DFT results

crystal, symmetry, case, measured, theory, remark, computed minimum direct energy gap [eV]
TaNbO5, Pmm2, "ε_biax = +2% in the (001) plane, all other strains zero", -, PBEsol, -, 2.089
Ba3Si2, P4_32_12, -, -, r2SCAN, -, 0.675
AlB5N6, P3m1, +2% uniaxial strain along [1-100], -, GW (G0W0 from PBE), -, 6.338
LiBeN, P2_1/c, -, -, PBE+D4, -, 2.928
Hf3TiO8, Amm2, on the lattice of Hf3ZrO8, -, LDA, -, 2.720
CdZn2Se3, P3m1, +1% uniaxial deformation along [11-20], -, PBE, -, 0.688
In2AlGaP3As, Pmm2, at 2 GPa, -, HSE06@PBE, -, 1.735
tetragonal PbTiO3, P4mm, -, -, mBJ, -, 3.625
MoS2, -, ultrathin sheet, -, HSE06, -, 2.316
CdSnGe2O4, I4mm, -, -, HSE06, -, 1.431
LaAgO2, P6_3/mmc, at 10 GPa, -, HSE06@PBE, -, 4.272
Y2ScAlO6, P-6m2, under biaxial strain of -0.5% in the (0001) plane, -, r2SCAN, -, 3.618
GaAl4P3As2, Imm2, +3% biaxial strain in the (001) plane, -, PBE0@PBE, -, 2.793
Sn2Pt2S4Te3Se, -, sheet, -, r2SCAN, doubtful: the gap is so narrow that the bands may be crossed or inverted, 0.110
Pb2SSe, -, "sheet, +1% biaxial strain in its plane", -, HSE06@PBE, -, 1.811
Y3SbTe6, -, ultrathin sheet, -, HSE06, -, 1.702
Al4P3As, Cm, -3.6% uniaxial strain along [010], -, HSE06@PBE, -, 2.127
Bi5SbSe4Te5, Cm, "ε_biax = +2.4% in the (001) plane, all other strains zero", -, HSE06@PBE, -, 0.322
anatase TiO2, -, -, "smallest direct gap 3.98 eV (anatase, experiment quoted from earlier work)", GW (G0W0 from PBE), -, 3.851
Sn5GeSi4, Imm2, -, -, HSE06, -, 1.357
AgInMo2O8, I-4, at 10 GPa, -, HSE06@PBE, -, 2.390
wurtzite InN, P6_3mc, -, band gap 0.7 eV (photoluminescence), PBE0, -, 1.092
HfSSe, -, ultrathin sheet, -, HSE06, -, 1.699
wurtzite InAs, -, -, "InAs (wurtzite, P63mc): band gap 0.44 eV (nanostructure, 300 K, polarized photocurrent spectroscopy)", HSE06, -, 0.287